ErAuIn (P-62m): calculated and measured properties

Volume
- calculated, DFT (r2SCAN): 22.17 Å³/atom
- lab: 21.80 Å³/atom (diffraction)